r²SCAN+rVV10 predicts that BaIn2Bi (space group P4/mmm) has a plasma frequency of 5.25 eV, a rms Fermi velocity of 8.27 ×10⁵ m/s, a resistivity times mean free path of 15.7 ×10⁻¹⁶ Ω m², a lowest plasma frequency of 5.18 eV, a highest plasma frequency of 5.38 eV and a resistivity times mean free path along best axis of 14.8 ×10⁻¹⁶ Ω m².
r2SCAN gives KGa (space group Pnma) a plasma frequency of 2.20 eV, a rms Fermi velocity of 4.86 ×10⁵ m/s, a resistivity times mean free path of 54.4 ×10⁻¹⁶ Ω m², a lowest plasma frequency of 0.68 eV, a highest plasma frequency of 3.68 eV and a resistivity times mean free path along best axis of 20.0 ×10⁻¹⁶ Ω m².
r2SCAN predicts that Ca3Au9In2 (space group Immm) has a plasma frequency of 4.67 eV, a rms Fermi velocity of 7.79 ×10⁵ m/s, a resistivity times mean free path of 18.8 ×10⁻¹⁶ Ω m², a lowest plasma frequency of 4.26 eV, a highest plasma frequency of 4.93 eV and a resistivity times mean free path along best axis of 16.9 ×10⁻¹⁶ Ω m².
r2SCAN predicts that Nb2Pt (space group P42/mnm) has a plasma frequency of 2.50 eV, a rms Fermi velocity of 2.06 ×10⁵ m/s, a resistivity times mean free path of 19.0 ×10⁻¹⁶ Ω m², a lowest plasma frequency of 2.02 eV, a highest plasma frequency of 3.26 eV and a resistivity times mean free path along best axis of 12.7 ×10⁻¹⁶ Ω m².
r2SCAN gives Sc3Si2 (space group P4/mbm) a plasma frequency of 2.62 eV, a rms Fermi velocity of 2.61 ×10⁵ m/s, a resistivity times mean free path of 20.5 ×10⁻¹⁶ Ω m², a lowest plasma frequency of 2.27 eV, a highest plasma frequency of 2.79 eV and a resistivity times mean free path along best axis of 18.5 ×10⁻¹⁶ Ω m².
r2SCAN predicts that CoNi2 (space group Immm) has a plasma frequency of 6.82 eV, a rms Fermi velocity of 5.02 ×10⁵ m/s, a resistivity times mean free path of 6.84 ×10⁻¹⁶ Ω m², a lowest plasma frequency of 6.41 eV, a highest plasma frequency of 7.52 eV and a resistivity times mean free path along best axis of 4.89 ×10⁻¹⁶ Ω m².
r2SCAN gives In (space group P4132) a plasma frequency of 5.58 eV, a rms Fermi velocity of 8.40 ×10⁵ m/s and a resistivity times mean free path of 14.3 ×10⁻¹⁶ Ω m². As measured, In (I4/mmm) has a plasma energy of 10.9 eV (unrestricted Drude plus two-Lorentz fit).
r2SCAN gives TiNi4Cu (space group F-43m) a plasma frequency of 3.87 eV, a rms Fermi velocity of 3.38 ×10⁵ m/s and a resistivity times mean free path of 11.4 ×10⁻¹⁶ Ω m².